Formula	Symmetry	System	Method	Remark	Result	measured
KLiTaNbO6	R3	-	DFT (PBE)	-	formation energy -2.60 eV/atom	-
zinc-blende ZnS	F-43m	-	Stillinger-Weber (force field)	-	bulk modulus 79 GPa	bulk modulus = 77.6 GPa (zincblende)
SrAl2HfO6	Imm2	on the lattice of BaAl2HfO6	DFT (PBE)	-	mean electron effective mass 1.13 m_e	-
ordered Hf₀.₅Ti₀.₅SeTe	-	atomically thin sheet, fixed HfZrSe₂Te₂ cell	DFT (PBE)	-	mean distance to the nearest neighbour 2.692 Å; height between the outermost atoms 3.247 Å; mean distance from the Ti site to its 6 nearest neighbours 2.723 Å	-
wurtzite GaN	P63mc	+3% biaxial strain in the (11-20) plane	Tersoff (force field)	without LO-TO splitting	highest zone-center phonon frequency 753 cm-1	unstrained GaN (P63mc): highest zone-centre phonon = 692 cm⁻¹ (300 K, inelastic x-ray scattering)
WTi2VO8	C222	-	DFT (PBEsol)	-	formation energy -2.65 eV/atom	-
ordered AlTe₀.₂₅Se₀.₂₅S₀.₅	-	atomically thin sheet	DFT-LDA	doubtful	electron affinity 4.27 eV	-
fcc metallic rhodium	-	-	DFT (PBEsol)	doubtful	shear modulus (Hill average) 172.5 GPa; Poisson's ratio (Hill average) 0.253; longitudinal speed of sound in a polycrystal 6.450 km/s; transverse speed of sound in a polycrystal 3.709 km/s; elastic Debye temperature 513.4 K	shear modulus = 147 GPa (fcc), Poisson's ratio = 0.27, longitudinal speed of sound = 6194 m/s (fcc), transverse speed of sound = 3470 m/s, or 3.47 km/s, Debye temperature = 480 K (compiled low-temperature limit)
La5YO9	P3m1	-1.5% biaxial strain in the (11-20) plane	PBE0@PBE	-	theoretical band gap 6.47 eV	-
Co1 Fe3 Te4	#115	(001) in-plane biaxial strain of +3%	rev-vdW-DF2	-	lattice constant a 3.792 Å; lattice constant c 12.26 Å; density 6.944 g/cm³; mean distance to the nearest neighbour 2.532 Å; shortest distance from Te to its first shell of neighbours 2.476 Å; longest distance from Te to its first shell of neighbours 2.589 Å	-
cadmium titanium oxide	#74	-	DFT (PBEsol)	-	theoretical band gap 1.98 eV	CdTiO3 (Pnma): band gap = 2.8 eV (powder, diffuse reflectance)
Ag1 Cd1 Cu1	#74	(010) in-plane biaxial strain of -2%	AM05	-	theoretical band gap 0.00 eV	-